Simulation summary

A substitutional Sb impurity at the Se site (Sb_{Se}) (site 3 of 4) in WMoSe2Te2 (space group Pm) (6.25% Sb doping) was studied in PBE+D3(BJ), where its lattice constant a equals 6.115 Å, its b-axis lattice constant equals 3.376 Å, its lattice constant c equals 13.18 Å, its average bond length at the dopant site (3 nearest neighbors) equals 2.760 Å and its ΔV/V (per-atom volumes) equals -0.354 %.

Within DFT-PBEsol, Pd substituting for Ni (site 3 of 3) in PtNi6 (space group R-3m) (4.17% Pd) is found to have a lattice constant a of 2.559 Å, a lattice constant c of 42.50 Å, an average bond length at the dopant site (12 nearest neighbors) of 2.539 Å and a ΔV/V (per-atom volumes) of 1.384 %.

Within r2SCAN+D3(BJ), a substitutional Cl impurity at the S site (Cl_{S}) (site 1 of 3) in Pt4S3Se5 (space group P3m1) (on 1 of 9 sublattice sites) is found to have a lattice constant a of 3.671 Å, a lattice constant c of 20.72 Å, an average bond length at the dopant site (3 nearest neighbors) of 2.574 Å and a ΔV/V (per-atom volumes) of 0.291 %.

As measured, unstrained Sb2Se2Te (R3m) has a = 4.112, c = 29.495 Å (diffraction). Sb2Se2Te (space group R3m) (with +2% equibiaxial strain applied parallel to (0001)) was studied in PBE+D3(BJ), where its lattice constant a equals 4.189 Å and its lattice constant c equals 28.01 Å.

Within rev-vdW-DF2, VGe2As (space group R3m) is found to have a lattice constant a of 3.583 Å, a lattice constant c of 20.21 Å, a calculated density of 6.011 g/cm3, a ⟨dNN⟩ of 2.512 Å and an average spacing between neighboring layers of 6.736 Å.

Measurements on Y2Mn2O7 (Fd-3m) find a = 9.912 Å. Within DFT-PBEsol, Y2Mn2O7 (space group Fd-3m) is found to have a lattice constant a of 9.849 Å.

HfZr3O8 (space group Pmm2) was studied in DFT-PBEsol, where its lattice constant a equals 3.579 Å, its b-axis lattice constant equals 7.156 Å and its lattice constant c equals 5.164 Å.

Within PBE+D3(BJ), BiSbS3 (space group P-1) is found to have a lattice constant a of 3.943 Å, a b-axis lattice constant of 6.903 Å and a lattice constant c of 9.394 Å.

A substitutional P impurity at the Ge site (P_{Ge}) (next to 4 Si) in Sn2Si3Ge5 (space group Imm2) (10% P doping) was studied in DFT-PBE, where its lattice constant a equals 4.173 Å, its b-axis lattice constant equals 20.65 Å, its lattice constant c equals 5.725 Å, its average bond length at the dopant site (4 nearest neighbors) equals 2.397 Å and its ΔV/V (per-atom volumes) equals -0.935 %.

Within DFT-PBEsol, SiSn (space group P63mc) is found to have a lattice constant a of 4.223 Å, a lattice constant c of 6.962 Å, a calculated density of 4.533 g/cm3, a ⟨dNN⟩ of 2.591 Å and an average distance from Sn to its 4 nearest neighbors of 2.594 Å.

A substitutional Au impurity at the Cu site (Au_{Cu}) in YCu2Er (space group Fm-3m) (on 1 of 16 sublattice sites) was studied in DFT-PBEsol, where its lattice constant a equals 6.849 Å, its average bond length at the dopant site (8 nearest neighbors) equals 2.997 Å and its ΔV/V (per-atom volumes) equals 1.080 %.

In3BNP3 (space group Amm2) was studied in DFT-PBE, where its lattice constant a equals 3.742 Å, its b-axis lattice constant equals 7.651 Å, its lattice constant c equals 10.98 Å, its calculated density equals 4.883 g/cm3, its ⟨dNN⟩ equals 2.106 Å and its average distance from B to its 4 nearest neighbors equals 2.082 Å.

Pb substituting for In (site 2 of 2) in InGaP2 (space group R3m) (under -1% of biaxial strain in the (0001) plane ({111} on the underlying cubic axes), 1 in 8) was studied in DFT-PBE, where its lattice constant a equals 4.012 Å, its lattice constant c equals 40.48 Å, its average bond length at the dopant site (4 nearest neighbors) equals 2.663 Å and its ΔV/V (per-atom volumes) equals 1.077 %.

Within DFT-PBEsol, Ga3Al2NP4 (space group Cm) is found to have a lattice constant a of 6.472 Å, a b-axis lattice constant of 3.737 Å and a lattice constant c of 15.35 Å.

A substitutional Pb impurity at the Sn site (Pb_{Sn}) (next to 1 Ge and 3 Si) in Si2GeSn (space group Pm) (+1.5% biaxial strain in the (010) plane ({11-20} of the parent hexagonal lattice), 1 in 8 substituted) was studied in DFT-PBE, where its lattice constant a equals 7.239 Å, its b-axis lattice constant equals 4.098 Å, its lattice constant c equals 7.274 Å, its average bond length at the dopant site (4 nearest neighbors) equals 2.677 Å and its ΔV/V (per-atom volumes) equals 0.257 %.

Within DFT-PBEsol, HfZrN2 (space group P-6m2) is found to have a lattice constant a of 3.142 Å, a lattice constant c of 5.414 Å, a calculated density of 10.68 g/cm3, a ⟨dNN⟩ of 2.257 Å and a shortest interatomic distance d_min of 2.250 Å.

A substitutional Pb impurity at the Al site (Pb_{Al}) in a sheet of MgAl2H8 (on 1 of 8 sublattice sites) was studied in DFT-PBEsol, where its lattice constant a equals 5.308 Å, its separation of the outermost nuclei along the surface normal equals 7.320 Å, its average bond length at the dopant site (4 nearest neighbors) equals 1.900 Å and its per-atom area change ΔA/A0 equals 4.019 %.

Sb4S5Se (space group P1) was studied in PBE+D3(BJ), where its lattice constant a equals 3.901 Å, its b-axis lattice constant equals 6.761 Å and its lattice constant c equals 9.382 Å.

Within DFT-PBE, a substitutional P impurity at the Se site (P_{Se}) (6-fold site) in SnGe2Se2Te (space group P3m1) (12.5% P doping) is found to have a lattice constant a of 4.089 Å, a lattice constant c of 10.78 Å, an average bond length at the dopant site (6 nearest neighbors) of 2.833 Å and a ΔV/V (per-atom volumes) of -2.119 %.

Sn substituting for Bi in InBi (space group P4/nmm) (12.5% Sn) was studied in DFT-PBEsol, where its lattice constant a equals 4.874 Å, its lattice constant c equals 4.835 Å, its average bond length at the dopant site (4 nearest neighbors) equals 3.163 Å and its ΔV/V (per-atom volumes) equals -1.697 %.

In2PSb (space group P3m1) was studied in DFT-r2SCAN, where its lattice constant a equals 4.392 Å and its lattice constant c equals 7.259 Å.

A substitutional As impurity at the S site (As_{S}) (next to 3 Ta) in TaNbS4 (space group P-6m2) (on 1 of 16 sublattice sites) was studied in PBE+D3(BJ), where its lattice constant a equals 3.307 Å, its lattice constant c equals 11.43 Å, its average bond length at the dopant site (3 nearest neighbors) equals 2.606 Å and its ΔV/V (per-atom volumes) equals -1.102 %.

Within DFT-PBEsol, a substitutional I impurity at the Te site (I_{Te}) in wurtzite ZnTe (space group P63mc) (on 1 of 18 sublattice sites) is found to have a lattice constant a of 4.316 Å, a lattice constant c of 7.025 Å, an average bond length at the dopant site (4 nearest neighbors) of 2.841 Å and a ΔV/V (per-atom volumes) of 1.496 %.

Measurements on Rh3Pb2Se2 (R-3m) find a = 5.721 Å (293 K, X-ray diffraction). Within DFT-PBEsol, shandite-type Rh3Pb2Se2 is found to have a lattice constant a of 5.718 Å and a lattice constant c of 14.38 Å.

Within DFT-PBEsol, GeSi5N8 (space group I-4) is found to have a lattice constant a of 6.501 Å and a lattice constant c of 6.548 Å.

In4GaAs2Sb3 (space group Cm) was studied in DFT-r2SCAN, where its lattice constant a equals 14.71 Å, its b-axis lattice constant equals 4.451 Å, its lattice constant c equals 10.92 Å, its calculated density equals 5.575 g/cm3, its ⟨dNN⟩ equals 2.661 Å and its ∠(a, c) of the conventional cell equals 119.5 deg.

A substitutional Al impurity at the Cu site (Al_{Cu}) in SnCuO2 (space group P4mm) (on 1 of 8 sublattice sites) was studied in PBE+D3(BJ), where its lattice constant a equals 3.832 Å, its lattice constant c equals 4.257 Å, its average bond length at the dopant site (4 nearest neighbors) equals 1.839 Å and its ΔV/V (per-atom volumes) equals 2.172 %.

Within DFT-PBEsol, IrCo6 (space group C2/m) is found to have a lattice constant a of 8.271 Å, a b-axis lattice constant of 2.530 Å, a lattice constant c of 7.381 Å, a calculated density of 11.78 g/cm3, a ⟨dNN⟩ of 2.440 Å and a ∠(a, c) of the conventional cell of 95.03 deg.

A substitutional Sb impurity at the Se site (Sb_{Se}) in Bi2O2Se (space group I4/mmm) (on 1 of 5 sublattice sites) was studied in DFT-PBEsol, where its lattice constant a equals 3.886 Å, its lattice constant c equals 12.35 Å, its average bond length at the dopant site (20 nearest neighbors) equals 3.559 Å and its ΔV/V (per-atom volumes) equals 2.338 %.

Within r2SCAN+D3(BJ), WMo3S2Se6 (space group Cm) is found to have a lattice constant a of 26.41 Å, a b-axis lattice constant of 3.266 Å and a lattice constant c of 5.656 Å.

A sheet of WTe2 was studied in DFT-PBE, where its lattice constant a equals 3.568 Å and its separation of the outermost nuclei along the surface normal equals 3.638 Å.

Within DFT-r2SCAN, a substitutional F impurity at the O site (F_{O}) (site 1 of 2) in Cs3TaO8 (space group I-42m) (on 1 of 16 sublattice sites) is found to have a lattice constant a of 7.447 Å, a lattice constant c of 8.575 Å, an average distance from the dopant site to its nearest neighbor of 2.018 Å and a ΔV/V (per-atom volumes) of 3.227 %.